Simulation summary

AM05 predicts that HfSi5C4Ge2 (Pmm2, orthorhombic) (remark: doubtful: the average over energy may be far from the value at the Fermi level itself, and can even change the other way) has a density of states within about 0.4 eV of the Fermi level of 0.188 states/eV per atom. DFT-PBEsol predicts that Sr2HfTaO6 (C2/m) has a volume of 13.2 Å³/atom. DFT-PBE predicts that an ultrathin sheet of ordered GeTe0.5Se0.5 (+2% uniaxial strain along a shortest lattice vector, other dimensions held) has an ionization energy of 4.56 eV. DFT-PBEsol gives BaPtZnGa (R3m) a calculated band gap of 0.00 eV. DFT-PBE gives Pb2ZrTiO6 (P4mm) (remark: without LO-TO splitting) a highest zone-center phonon frequency of 794 cm-1. PET-OMat-S (machine-learned potential) gives LaNiIn2 (Cmmm, orthorhombic) a formation energy of -0.42 eV/atom. DFT-PBE gives Al2PAs (R3m) (+1.2% biaxial strain in the (0001) plane) (remark: without LO-TO splitting) a highest zone-center phonon frequency of 405 cm-1. rSCAN predicts that TaWCr2P4 (Amm2, orthorhombic) (at 9 GPa) has a volume of 13.1 Å³/atom. DFT (r2SCAN) predicts that HfTa2C3 (P21/m, monoclinic) has a calculated band gap of 0.00 eV. RPBE gives an ultrathin sheet of ordered GaSe0.5S0.5 (+0.5% biaxial strain in its plane) (remark: doubtful) an ionization energy of 5.94 eV. DFT-PBEsol predicts that Sn5Ge (F222, orthorhombic) (-1% biaxial strain in the (001) plane) has a volume of 25.1 Å³/atom. DFT (r2SCAN) gives rubidium chloride (Fm-3m, cubic) (on the lattice of KCl) a mean electron effective mass of 0.40 m_e. As measured, unstrained RbCl (Fm-3m) has an electron mass of 1.03 m_e (polaron mass, cyclotron resonance). WC gives Sr2MnCoO6 (P4/mmm, tetragonal) a net magnetic moment of 0.53 μB/atom. DFT (r2SCAN) predicts that Sr2TiFeO6 (Fm-3m) (+3% uniaxial strain along [110]) (remark: doubtful) has a density of states within about 0.2 eV of the Fermi level of 0.142 states/eV per atom, a spin polarisation near the Fermi level of 99.96 %, a largest spin moment on one atom of 3.410 μB and an energy relative to the unstrained cell of -23.09 meV/atom. HSE06@PBE predicts that ordered Cd0.25Hg0.25Zn0.5S (P3m1, trigonal) (+2% biaxial strain in the (0001) plane) has a calculated smallest direct gap of 1.676 eV. Tersoff (force field) predicts that 4H-silicon carbide (remark: without LO-TO splitting) has a highest zone-center phonon frequency of 974 cm-1. Experiment gives SiC (3-layer polytype, F-43m) a highest zone-centre phonon of 795 cm⁻¹ (Raman).